[mTASK] WP2 in Cmc21, +2% biaxial strain in the (100) plane, other dimensions held: electronic DOS in a window of about ±0.2 eV centered on the Fermi energy = 0.147 states/eV per atom
[r2SCAN meta-GGA] full-Heusler Co2MnGa, +4.5% [111] uniaxial strain, lateral dimensions fixed: electronic DOS in a window of about ±0.2 eV centered on the Fermi energy = 0.891 states/eV per atom, average Fermi velocity = 2.260 10⁵ m/s, spin polarisation of the electronic states near the Fermi level = -15.68 %, largest single-site spin moment (m_max) = 3.138 μ_B, total energy per atom referenced to zero strain = 25.00 meV/atom, applied uniaxial stress (σ > 0 for tension) = 13.68 GPa [lab value: unstrained Co2MnGa (L21, Fm-3m): ordered moment 3 μB (for Mn)]
[r2SCAN meta-GGA] tetragonal Ru2Ni intermetallic in I4/mmm: electronic DOS in a window of about ±0.2 eV centered on the Fermi energy = 1.181 states/eV per atom, average Fermi velocity = 3.848 10⁵ m/s, intraband plasma frequency ωp (isotropic average) = 6.672 eV, ab-plane unscreened plasma frequency = 7.281 eV, ħω_p,c = 5.248 eV, direction-averaged resistivity scaling figure of merit (ρ0λ) = 5.026 10⁻¹⁶ Ω m²
[HSE06 hybrid DFT] tetragonal Co2Ni3Ag intermetallic in P4/mmm, +1.5% equibiaxial strain in (001) (remark: doubtful: the cell isn't fully relaxed): electronic DOS in a window of about ±0.2 eV centered on the Fermi energy = 0.309 states/eV per atom, spin polarisation of the electronic states near the Fermi level = -25.32 %, largest single-site spin moment (m_max) = 1.997 μ_B, average of the two in-plane principal stresses (tension taken as positive) = -0.927 GPa
[DFT (PBEsol)] Pt2CuGa in P4/mmm: electronic DOS in a window of about ±0.2 eV centered on the Fermi energy = 0.195 states/eV per atom, average Fermi velocity = 5.103 10⁵ m/s
[DFT (PBEsol)] cubic lanthanum zirconium nitride LaZr3N4 in Pm-3m: electronic DOS in a window of about ±0.2 eV centered on the Fermi energy = 0.331 states/eV per atom, G_VRH = 128.4 GPa, isotropic Young's modulus in the Voigt–Reuss–Hill (VRH) scheme = 322.6 GPa, elastic stiffness constant C11 = 439.1 GPa, elastic stiffness constant C12 = 111.7 GPa, elastic stiffness constant C44 = 109.0 GPa
[rev-vdW-DF2] hexagonal hafnium nickel phosphide HfNiP in P-6m2: electronic DOS in a window of about ±0.2 eV centered on the Fermi energy = 0.556 states/eV per atom, average Fermi velocity = 4.212 10⁵ m/s
[vdW-DF2] tetragonal cadmium lead selenide CdPbSe2 in P4/mmm: electronic DOS in a window of about ±0.2 eV centered on the Fermi energy = 0.212 states/eV per atom, average Fermi velocity = 4.694 10⁵ m/s, G_VRH = 22.93 GPa, isotropic Young's modulus in the Voigt–Reuss–Hill (VRH) scheme = 58.92 GPa, elastic stiffness constant C11 = 75.85 GPa, elastic stiffness constant C12 = 40.60 GPa
[DFT-LDA] tetragonal Zr2TiPt intermetallic in P4/mmm, keeping the Zr2TiNi lattice: electronic DOS in a window of about ±0.2 eV centered on the Fermi energy = 0.841 states/eV per atom, average Fermi velocity = 3.357 10⁵ m/s
[HSE06 hybrid DFT] tetragonal niobium chromium nitride NbCrN in P4/nmm, [001] axis strained uniaxially by +1%: electronic DOS in a window of about ±0.2 eV centered on the Fermi energy = 0.297 states/eV per atom, total energy per atom referenced to zero strain = 1.605 meV/atom, applied uniaxial stress (σ > 0 for tension) = 4.632 GPa
[r²SCAN-L] cubic chromium iron cobalt silicide CrFeCoSi in F-43m (remark: doubtful): electronic DOS in a window of about ±0.2 eV centered on the Fermi energy = 0.634 states/eV per atom, average Fermi velocity = 1.954 10⁵ m/s, spin polarisation of the electronic states near the Fermi level = 65.54 %, largest single-site spin moment (m_max) = 2.498 μ_B
[DFT (PBEsol)] tetragonal calcium zinc silicide CaZnSi3 in I4mm: electronic DOS in a window of about ±0.2 eV centered on the Fermi energy = 0.286 states/eV per atom, intraband plasma frequency ωp (isotropic average) = 6.828 eV, ab-plane unscreened plasma frequency = 8.130 eV, direction-averaged resistivity scaling figure of merit (ρ0λ) = 11.93 10⁻¹⁶ Ω m², (ρλ)_ab = 8.670 10⁻¹⁶ Ω m²
[r²SCAN+SOC] monoclinic Ag2Al intermetallic in C2/m: electronic DOS in a window of about ±0.2 eV centered on the Fermi energy = 0.281 states/eV per atom
[DFT-LDA] monoclinic Pb2Ge3C in Cm, under an applied pressure of 6 GPa: electronic DOS in a window of about ±0.2 eV centered on the Fermi energy = 0.119 states/eV per atom
[vdW-DF-cx] monoclinic ordered PtSi0.75Ge0.25 in Pm, [001] axis strained uniaxially by -1%: electronic DOS in a window of about ±0.2 eV centered on the Fermi energy = 0.238 states/eV per atom
[MS0] orthorhombic ordered Hf0.5ZrTi0.5N in Amm2: electronic DOS in a window of about ±0.2 eV centered on the Fermi energy = 0.471 states/eV per atom
[DFT-LDA] rhombohedral sodium molybdenum bromide Na2MoBr6 in R-3, [11-20] axis strained uniaxially by -3%: electronic DOS in a window of about ±0.2 eV centered on the Fermi energy = 0.612 states/eV per atom, spin polarisation of the electronic states near the Fermi level = 100 %, largest single-site spin moment (m_max) = 1.665 μ_B
[GFN1-xTB (tight binding)] rhombohedral Si5CGe4 in R3m, [0001] axis strained uniaxially by -3%: electronic DOS in a window of about ±0.2 eV centered on the Fermi energy = 0.052 states/eV per atom, total energy per atom referenced to zero strain = 8.670 meV/atom, applied uniaxial stress (σ > 0 for tension) = -4.509 GPa
[r2SCAN meta-GGA] Heusler Co2FeSi: electronic DOS in a window of about ±0.2 eV centered on the Fermi energy = 0.180 states/eV per atom, average Fermi velocity = 8.861 10⁵ m/s, largest single-site spin moment (m_max) = 3.131 μ_B [lab value: ordered moment 2.6 μB (L2_1 full Heusler, for Fe, 300 K, XMCD at L2)]
[AM05] trigonal In4NAs3 in P3m1, under an applied pressure of 3 GPa: electronic DOS in a window of about ±0.2 eV centered on the Fermi energy = 0.094 states/eV per atom
[DFT (PBEsol)] orthorhombic ordered Sn0.5Ge0.5 in Pmma, under an applied pressure of 6 GPa: electronic DOS in a window of about ±0.2 eV centered on the Fermi energy = 0.067 states/eV per atom
[HSE06 hybrid DFT] Sr2Cu3Ge in R-3m: electronic DOS in a window of about ±0.2 eV centered on the Fermi energy = 0.419 states/eV per atom, G_VRH = 19.09 GPa, isotropic Young's modulus in the Voigt–Reuss–Hill (VRH) scheme = 50.63 GPa, elastic stiffness constant C11 = 86.25 GPa, elastic stiffness constant C12 = 33.28 GPa, elastic stiffness constant C13 = 35.04 GPa
[SCAN] CaOs2As2 in I4/mmm: electronic DOS in a window of about ±0.2 eV centered on the Fermi energy = 0.317 states/eV per atom
[MVS] orthorhombic Ni5Ag3 intermetallic in Cmmm: electronic DOS in a window of about ±0.2 eV centered on the Fermi energy = 1.364 states/eV per atom, spin polarisation of the electronic states near the Fermi level = -79.28 %, largest single-site spin moment (m_max) = 0.724 μ_B
[r2SCAN meta-GGA] orthorhombic Pd3Zn2Al intermetallic in Cmmm: electronic DOS in a window of about ±0.2 eV centered on the Fermi energy = 0.357 states/eV per atom
[WC] WNi2 in Cmcm: electronic DOS in a window of about ±0.2 eV centered on the Fermi energy = 0.453 states/eV per atom
[LAK] monoclinic ScAsS2 in C2/c: electronic DOS in a window of about ±0.2 eV centered on the Fermi energy = 0.196 states/eV per atom
[BEEF-vdW] monoclinic SnSeTe in C2/m (remark: doubtful: it relaxed to a cell whose proportions differ from the given one's by over 8%): electronic DOS in a window of about ±0.2 eV centered on the Fermi energy = 0.235 states/eV per atom
[MS-PBEl] Ti2CGe MAX phase in P63/mmc: electronic DOS in a window of about ±0.2 eV centered on the Fermi energy = 0.385 states/eV per atom
[r²SCAN+SOC] orthorhombic copper silicide CuSi in Immm: electronic DOS in a window of about ±0.2 eV centered on the Fermi energy = 0.242 states/eV per atom, average Fermi velocity = 8.625 10⁵ m/s
[r2SCAN meta-GGA] orthorhombic barium copper silicide BaCu2Si in Pmmn, keeping the BaNi2Si lattice: electronic DOS in a window of about ±0.2 eV centered on the Fermi energy = 0.338 states/eV per atom
[DFT (PBEsol)] tetragonal EuIn2O4I in P4/mmm: electronic DOS in a window of about ±0.2 eV centered on the Fermi energy = 0.528 states/eV per atom, spin polarisation of the electronic states near the Fermi level = 94.14 %, largest single-site spin moment (m_max) = 6.041 μ_B